Calculations on a neutral Y-on-Pd antisite defect in Y2PdAuAl4 (Amm2) (32 atoms/cell) with DFT-PBEsol yield a D(E) averaged from about 0.4 eV below to about 0.4 eV above E_F of 0.410 states/eV per atom. Calculations on Cd6SSe3Te2 (Pm) with DFT (r2SCAN) yield a computed largest eigenvalue gap in the neighborhood of the Fermi level of 0.505 eV and a computed occupied-unoccupied gap of 0.505 eV. Calculations on a MnFeS3(010) slab (P2_1/m) (thickness t = 6.5 Å) with DFT (LDA) (remark: doubtful) yield a total magnetic moment per atom of 0.26 μB per atom. Calculations on a Nb6VPt(100) slab (I4/mmm) (thickness t = 11.4 Å) with r²SCAN+SOC yield a WF of 4.42 eV. With r²SCAN+SOC, we obtain for a neutral Y-on-Pt antisite defect in YRhPt2 (P4/mmm) (32-atom supercell, elemental reference states) (remark: doubtful: it includes the strain energy of another functional's geometry) a formation energy E_f of 0.06 eV. With hybrid DFT (HSE06), we obtain for a CsGaSe2(001) slab (C2/c) (thickness t = 11.3 Å) a computed lowest direct bandgap of 3.303 eV. With r²SCAN+SOC, we obtain for the (010) surface of Zr3MoC2N2 (Cm) (8.0 Å film) a WF of 3.03 eV. Calculations on Ti2NbCo3 (Imma) with hybrid DFT (HSE06) yield a D(E) averaged from about 0.4 eV below to about 0.4 eV above E_F of 0.352 states/eV per atom. With r²SCAN+D3(BJ), we obtain for an atomically thin sheet of CuC4N2H4Cl2 (C2/m) (2 monolayers) an EA of 4.69 eV. Calculations on a LaTiGe(100) slab (P4/nmm) (thickness t = 6.2 Å) with HSE12s (remark: doubtful) yield a total magnetic moment per atom of 0.27 μB per atom. Calculations on a neutral vacancy on the Pd sublattice (site 3 of 3) in Sr2CaPd4Sb3 (P-4m2) (30-atom supercell, elemental reference states) with optB88-vdW (remark: doubtful: it includes the strain energy of another functional's geometry) yield a formation energy E_f of 0.55 eV. Calculations on Mg8Hf3ZrPb4 (I4/mmm) with DFT (LDA) (remark: doubtful: it includes the strain energy of another functional's geometry) yield a ΔH_mix relative to Mg2HfPb (P4/mmm) and Mg2ZrPb (P4/mmm) of -0.387 meV per atom. With r²SCAN+D3(BJ), we obtain for In7N2PAs4 (Imm2) a computed occupied-unoccupied gap of 0.000 eV. With DFT (r2SCAN), we obtain for a neutral O interstitial in HfGeO4 (P21212) (24-atom cell) a computed largest eigenvalue gap in the neighborhood of the Fermi level of 3.539 eV and a computed occupied-unoccupied gap of 3.539 eV. With r²SCAN+SOC, we obtain for Sc2SiSe (Cmcm) a D(E) averaged from about 0.2 eV below to about 0.2 eV above E_F of 0.448 states/eV per atom. With hybrid DFT (HSE06), we obtain for TiSi2 (P3_212) a D(E) averaged from about 0.4 eV below to about 0.4 eV above E_F of 0.311 states/eV per atom. Calculations on MoN2 (P-6m2) with DFT (r2SCAN) yield a computed lowest direct bandgap of 1.296 eV. Calculations on TaNi3Pd3Al (Fmm2) with DFT-PBEsol yield a D(E) averaged from about 0.4 eV below to about 0.4 eV above E_F of 0.289 states/eV per atom and a ΔH_mix relative to TaPd6Al (P4/mmm) and TaNi6Al (P4/mmm) of 46.29 meV per atom. Calculations on a Sr2CuGa(11-20) slab (R3m) (thickness t = 6.5 Å) with HISS (remark: doubtful: it includes the strain energy of another functional's geometry) yield a γ_surf of 0.62 J/m2. With TM, we obtain for a substitutional Cl impurity at the Se site (site 4 of 4) in TiSnPt2Se8 (P-1) (1-in-16 replacement) (remark: doubtful: it includes the strain energy of another functional's geometry) a substitution energy E_sub of -0.99 eV. Calculations on a neutral vacancy on the H sublattice (site 1 of 3) in Be2H3BO5 (P1) (33-atom supercell, elemental reference states) with DFT (LDA) (remark: doubtful: it includes the strain energy of another functional's geometry) yield a formation energy E_f of 3.81 eV. Calculations on a Ta10Nb(001) slab (C2/m) (thickness t = 21.3 Å) with DFT-PBEsol yield a WF of 3.86 eV. Calculations on AlInV2O8 (C2/m) with hybrid DFT (HSE06) yield a computed E_gap of 4.68 eV. Calculations on an AuCu2NiSn2(100) slab (C2/m) (thickness t = 13.0 Å) with SevenNet-l3i5 (machine-learned potential) yield a γ_surf of 0.52 J/m2. With DFT (r2SCAN), we obtain for a neutral vacancy on the Sn sublattice (site 1 of 3) in Sn3GeSi10 (R3m) (42-atom supercell, elemental reference states) (remark: doubtful: a label or description may not fit the structure that was computed) a formation energy E_f of 1.82 eV. With hybrid DFT (HSE06), we obtain for AgCdGaTe3 (Cm) a lattice constant a of 14.93 Å, a unit cell dimension b of 4.470 Å, a unit-cell parameter c of 6.471 Å, a calculated density of 5.739 g/cm³, a mean nearest-neighbor separation of 2.683 Å and an angle β between the conventional lattice vectors a and c of 115.7 °. With r²SCAN0, we obtain for Ca3Mn2O7 (Cmc2_1) (remark: not the ground state) a computed largest eigenvalue gap in the neighborhood of the Fermi level of 2.837 eV, a computed occupied-unoccupied gap of 2.837 eV and a max. atomic spin moment m_s of 2.708 Bohr magnetons. Experiment gives it a band gap of 1.29 eV (polycrystal, 295 K, diffuse reflectance). Calculations on HfPd6Zn5 (Cmmm) with DFT-PBEsol yield a bulk modulus B_0 of 167 GPa. With hybrid DFT (HSE06), we obtain for a neutral Mg-on-W antisite in MgWPd6 (P4/mmm) (32-atom cell) a D(E) averaged from about 0.4 eV below to about 0.4 eV above E_F of 0.316 states/eV per atom. Calculations on a Pd4Au5(100) slab (I4/mmm) (thickness t = 12.8 Å) with SevenNet-l3i5 (machine-learned potential) yield a γ_surf of 1.39 J/m2. Calculations on the neutral Pt self-interstitial in Y8Pt3PSe4 (R-3m) (32 atoms/cell) with optPBE-vdW yield a D(E) averaged from about 0.4 eV below to about 0.4 eV above E_F of 0.581 states/eV per atom. With BEEF-vdW, we obtain for a neutral Hf-on-Zn antisite defect in Hf4ZnInC2 (P-6m2) (32 atoms/cell) a D(E) averaged from about 0.4 eV below to about 0.4 eV above E_F of 0.394 states/eV per atom.